Calculations on orthorhombic CuSO4 (Pmn2_1, orthorhombic) with DFT (PBE) yield a net spin moment of 0.15 μB/atom.

Calculations on Mn3Sn (P63/mmc) (spins alternating (0001) planes) with DFT (PBEsol) yield a net spin moment of 0.00 μB/atom.

With DFT (PBE), we obtain for rhombohedral NiCO3 (R-3c, rhombohedral) (+1% biaxial strain in (0001), no Poisson relaxation) a net spin moment of 0.00 μB/atom.

Calculations on CoAl (Pm-3m) (on the lattice of IrAl) with revTPSS yield a net spin moment of 0.07 μB/atom.

Calculations on trigonal MoVS4 (P-3m1, trigonal) (-0.5% strain applied along the [1-100] axis) with DFT-LDA yield a net spin moment of 0.00 μB/atom.

Calculations on rhombohedral Sb2MnFeO6 (R3, rhombohedral) with DFT (r2SCAN) yield a net spin moment of 0.10 μB/atom.

Calculations on hexagonal GdPt3B (P6/mmm, hexagonal) with PBE+U yield a net spin moment of 1.44 μB/atom.

With revPBE, we obtain for rhombohedral FeAsO3 (R3m, rhombohedral) (remark: not the ground state) a net spin moment of 0.98 μB/atom.

With PBE+U, we obtain for a free-standing 2D crystal of MnPS3 (both in-plane lattice constants changed by +1.5%) a net spin moment of 1.00 μB/atom.

Calculations on monoclinic Zn2Cr3SbO8 (C2/m, monoclinic) with DFT (r2SCAN) yield a net spin moment of 0.21 μB/atom.

Calculations on CdMnSe2 (R3m) with SCAN yield a net spin moment of 1.25 μB/atom.

With DFT (r2SCAN), we obtain for orthorhombic Cd2FeV2O8 (Cmce, orthorhombic) a net spin moment of 0.31 μB/atom.

Calculations on β-NiMn (biaxially strained by +2% in the (001) plane) with DFT-LDA yield a net spin moment of 2.17 μB/atom.

Calculations on tetragonal Co2NiCu2Al5 (P4mm, tetragonal) (biaxially strained by -0.75% in the (001) plane) with DFT (PBEsol) yield a net spin moment of 0.06 μB/atom.

Calculations on spinel CoNi2O4 (Fd-3m, cubic) with DFT-LDA (remark: doubtful) yield a net spin moment of 0.14 μB/atom.

With optB88-vdW, we obtain for monoclinic Sc2CoRuO6 (C2/m, monoclinic) a net spin moment of 0.29 μB/atom.

With DFT (PBEsol), we obtain for cubic FeMn (Pm-3m, cubic) a net spin moment of 1.54 μB/atom.

With DFT (PBEsol), we obtain for tetragonal Ba2MnCrO6 (P4/mmm, tetragonal) (remark: not the ground state) a net spin moment of 0.50 μB/atom.

With WC, we obtain for monoclinic MnSe2O6 (P2_1/c, monoclinic) (+1.5% strain applied along the [001] axis) a net spin moment of 0.33 μB/atom.

With DFT (PBE), we obtain for a sheet of MnNiCl4 a net spin moment of 1.17 μB/atom.

Calculations on cubic Ag2MnSn (Fm-3m, cubic) with WC yield a net spin moment of 1.04 μB/atom.

With WC, we obtain for Cu3Au-type MnNi3 a net spin moment of 1.10 μB/atom. In experiments on MnNi3 (Pm-3m), the saturation moment per atom is 1.1 μB (Cu3Au(L1_2) type, ordered, extrapolated to 0 K, highest reported value).

With DFT (PBEsol), we obtain for tetragonal MnFe4B2P (I4/mcm, tetragonal) (biaxially strained by -4.5% in the (100) plane) a net spin moment of 0.86 μB/atom. In experiments on unstrained MnFe4B2P (alloy, tetragonal Cr5B3 type, I4/mcm), the saturation moment per atom is 0.9387 μB (5 K, SQUID magnetometry).

Calculations on tetragonal PbTi2ZrO6 (I-42m, tetragonal) with DFT (PBE) yield a net spin moment of 0.14 μB/atom.